Computed values

| compound | space group | system | lab value | method | remark | result |
|---|---|---|---|---|---|---|
| Ni2Ta4B | #227 | - | - | PBE | - | largest spin moment on one atom 0.000 μB |
| Ni3PtCo2Fe2 | #99 | - | - | EAM (force field) | - | lowest optical phonon at the zone centre (negative if imaginary) 111.8 cm⁻¹ |
| Sn2ZrBa3O9 | #123 | - | - | PBEsol | - | mean electron mass 0.26 electron masses |
| Ti2SnPbO6 | #123 | - | - | PBE | - | computed smallest direct gap 1.258 eV |
| rutile GeO2 | #136 | -3% uniaxial strain along [001] | - | PBE | - | energy relative to the unstrained cell 11.63 meV/atom; uniaxial stress, positive in tension -13.15 GPa |
| LuYSi2O7 | #5 | - | - | rSCAN | - | computed band gap 5.37 eV |
| CdZnGeO4 | Imma | - | - | MACE-MPA-0 (machine-learned potential) | - | volume 12.2 Å³ per atom |
| W2AlLiO8 | #3 | -0.75% biaxial strain in the (100) plane | - | PBE | - | energy relative to the unstrained cell 1.221 meV/atom; mean in-plane stress, positive in tension -2.129 GPa |
| Pb2Cs2Br3I3 | #65 | +1.5% biaxial strain in the (010) plane | Pb2Cs2Br3I3 (alloy, Pnma): band gap 2.17 eV (film, 295 K, optical absorption) | PBEsol | - | computed smallest direct gap 1.453 eV |
| AlGa2In3As6 | #8 | - | - | MACE-MPA-0 (machine-learned potential) | - | volume 26.6 Å³ per atom |
| rhombohedral FeBiO3 | - | - | ordered moment 3.9 μB (for Fe, give or take 0.2, including the spin that spreads onto neighbouring oxygen, at 5 K, by inelastic neutron scattering, on a single crystal) | vdW-DF-C09 | - | largest spin moment on one atom 3.647 μB |
| NbKO3 | #221 | +1.5% biaxial strain in the (001) plane | - | PBEsol | - | computed smallest direct gap 2.105 eV |
| SnMgN2 | #156 | - | - | PBEsol | without LO-TO splitting | top optical phonon 662 cm⁻¹ |
| 2H-SiC | - | - | - | PBEsol | - | lowest optical phonon at the zone centre (negative if imaginary) 252.2 cm⁻¹ |
| SiGe | I-4m2 | -1.6% biaxial strain in the (001) plane | Si0.5Ge0.5 (alloy, amorphous): optical gap 1.43 eV (film, hydrogenated a-Si,Ge:H, about 50 at.% Ge, magnetron sputtered, Tauc plot) | PBEsol | - | computed band gap 0.25 eV |
| InGaAsSb | R3m | -4.5% biaxial strain in the (0001) plane | - | PBE+D3(BJ) | - | density of states within about 0.2 eV of the Fermi level 0.168 states/eV per atom; mean Fermi velocity 4.568 10⁵ m/s; energy relative to the unstrained cell 37.20 meV/atom; mean in-plane stress, positive in tension -4.618 GPa |